{"formula": "Ga3As2Sb", "sg": "P3m1, No. 156", "xc": "DFT-PBE", "lattice parameter a [Å]": 4.189, "cell parameter along the c axis [Å]": 20.52}
{"formula": "CoNiB2", "sg": "C2/m, No. 12", "xc": "DFT-PBEsol", "lattice parameter a [Å]": 7.217, "unit-cell parameter b [Å]": 2.867, "cell parameter along the c axis [Å]": 5.960}
{"formula": "Sr4Bi3", "sg": "I-43d, No. 220", "xc": "DFT-PBE", "lattice parameter a [Å]": 10.22, "experiment": "a = 10.101 Å (diffraction)"}
{"formula": "LaCrO3", "sg": "R-3c", "case": "Ti substituting for Cr, 1 in 8", "xc": "DFT-PBEsol", "lattice parameter a [Å]": 5.495, "cell parameter along the c axis [Å]": 13.14, "mean distance between the dopant and its 6 nearest neighbours [Å]": 1.969, "change in cell volume per atom [%]": 0.770}
{"formula": "AuCuI2", "sg": "P3m1, No. 156", "xc": "DFT-PBE", "lattice parameter a [Å]": 4.422, "cell parameter along the c axis [Å]": 7.382, "crystallographic density Dx [g/cc]": 6.832, "nearest-neighbor distance averaged over all atoms [Å]": 2.666, "smallest interatomic separation [Å]": 2.619}
{"formula": "Pt3GeSi", "sg": "Cmcm, No. 63", "xc": "DFT-PBE", "lattice parameter a [Å]": 3.273, "unit-cell parameter b [Å]": 12.40, "cell parameter along the c axis [Å]": 7.811}
{"formula": "ScGaAl2O6", "sg": "R3, No. 146", "case": "silicon atom occupying a gallium lattice site, 1 out of 4", "xc": "DFT (LDA)", "lattice parameter a [Å]": 4.928, "cell parameter along the c axis [Å]": 13.24, "mean distance between the dopant and its 6 nearest neighbours [Å]": 1.842, "change in cell volume per atom [%]": -0.691}
{"formula": "rock-salt ZnO", "sg": "Fm-3m", "xc": "DFT-r2SCAN", "lattice parameter a [Å]": 4.278, "experiment": "a = 4.28 Å (rock salt, high-pressure allotrope)"}
{"formula": "C15 LaRu2", "xc": "DFT-PBE", "lattice parameter a [Å]": 7.709, "crystallographic density Dx [g/cc]": 9.890, "nearest-neighbor distance averaged over all atoms [Å]": 2.882, "mean interatomic distance between ruthenium and its 6 nearest neighbouring atoms [Å]": 2.725, "experiment": "a = 7.702 Å (cubic Laves phase, MgCu2 type)"}
{"formula": "RuCo3Ni2", "sg": "Pmmm, No. 47", "xc": "DFT-PBEsol", "lattice parameter a [Å]": 2.479, "unit-cell parameter b [Å]": 3.551, "cell parameter along the c axis [Å]": 7.448, "crystallographic density Dx [g/cc]": 10.01, "nearest-neighbor distance averaged over all atoms [Å]": 2.415, "smallest interatomic separation [Å]": 2.365}
{"formula": "Hf2V2CN3", "sg": "C2/m, No. 12", "xc": "DFT-PBEsol", "lattice parameter a [Å]": 10.21, "unit-cell parameter b [Å]": 3.073, "cell parameter along the c axis [Å]": 5.268, "crystallographic density Dx [g/cc]": 10.44, "nearest-neighbor distance averaged over all atoms [Å]": 2.068, "angle β between the conventional lattice vectors a and c [deg]": 99.11}
{"formula": "MgSiN2", "sg": "R3m", "case": "C substituting for N (4-fold site), 7.14% C", "xc": "DFT-PBEsol", "lattice parameter a [Å]": 3.074, "cell parameter along the c axis [Å]": 16.06, "average nearest-neighbor distance at the doped site [Å]": 1.723, "change in cell volume per atom [%]": 0.903}
{"formula": "K3Cl2Br", "sg": "P-6m2, No. 187", "xc": "DFT-PBE", "lattice parameter a [Å]": 4.442, "cell parameter along the c axis [Å]": 11.91}
{"formula": "Sc (scandium)", "sg": "Fm-3m, No. 225", "case": "silver at a substitutional site, 1 out of 27", "xc": "DFT-PBEsol", "lattice parameter a [Å]": 4.528, "mean distance between the dopant and its 12 nearest neighbours [Å]": 3.179, "change in cell volume per atom [%]": -1.583}
{"formula": "Ag4Br3Cl", "sg": "Pm-3m, No. 221", "case": "zinc atom occupying a silver lattice site (next to 6 Br), 1 out of 16", "xc": "DFT-PBE", "lattice parameter a [Å]": 5.787, "mean distance between the dopant and its 6 nearest neighbours [Å]": 2.753, "change in cell volume per atom [%]": -0.079}
{"formula": "GeSi3C3Sn", "sg": "P3m1", "case": "Ga substituting for Ge, 1 in 4", "xc": "DFT-r2SCAN", "lattice parameter a [Å]": 3.357, "cell parameter along the c axis [Å]": 11.48, "mean distance between the dopant and its 4 nearest neighbours [Å]": 2.285, "change in cell volume per atom [%]": -0.514}
{"formula": "AgAl", "sg": "P-6m2, No. 187", "case": "-0.8% biaxial strain in the (0001) plane", "xc": "DFT (LDA)", "lattice parameter a [Å]": 2.874, "cell parameter along the c axis [Å]": 4.362}
{"formula": "WN", "sg": "P63mc", "xc": "DFT-PBEsol", "lattice parameter a [Å]": 2.887, "cell parameter along the c axis [Å]": 6.401, "crystallographic density Dx [g/cc]": 14.22, "nearest-neighbor distance averaged over all atoms [Å]": 1.987, "smallest interatomic separation [Å]": 1.987, "experiment": "WN (hexagonal, P-6m2): density 15940 kg/m³"}
{"formula": "full-Heusler Co2MnSi", "xc": "DFT (LDA)", "lattice parameter a [Å]": 5.513, "crystallographic density Dx [g/cc]": 7.964, "nearest-neighbor distance averaged over all atoms [Å]": 2.387, "smallest interatomic separation [Å]": 2.387, "experiment": "a = 5.67 Å (L21)"}
{"formula": "PbCdTe2", "sg": "R-3m, No. 166", "xc": "DFT (LDA)", "lattice parameter a [Å]": 4.355, "cell parameter along the c axis [Å]": 21.27, "crystallographic density Dx [g/cc]": 8.197, "nearest-neighbor distance averaged over all atoms [Å]": 3.032, "smallest interatomic separation [Å]": 2.984}
{"formula": "NbW2MoSe8", "sg": "P-6m2", "xc": "PBE+D3(BJ)", "lattice parameter a [Å]": 3.314, "cell parameter along the c axis [Å]": 25.38}
{"formula": "MnGe (manganese monogermanide)", "sg": "P213, No. 198", "xc": "DFT-PBEsol", "lattice parameter a [Å]": 4.683, "crystallographic density Dx [g/cc]": 8.248, "nearest-neighbor distance averaged over all atoms [Å]": 2.387, "smallest interatomic separation [Å]": 2.387, "experiment": "a = 4.795 Å (B20 (FeSi type), X-ray powder diffraction)"}
{"formula": "Zr2HfSiO8", "sg": "Cmm2, No. 35", "xc": "DFT-PBE", "lattice parameter a [Å]": 6.665, "unit-cell parameter b [Å]": 6.688, "cell parameter along the c axis [Å]": 6.273}
{"formula": "SnSiO4", "sg": "Cmmm, No. 65", "xc": "DFT-PBEsol", "lattice parameter a [Å]": 6.276, "unit-cell parameter b [Å]": 6.438, "cell parameter along the c axis [Å]": 2.956, "crystallographic density Dx [g/cc]": 5.861, "nearest-neighbor distance averaged over all atoms [Å]": 1.839, "mean interatomic distance between silicon and its 6 nearest neighbouring atoms [Å]": 1.831}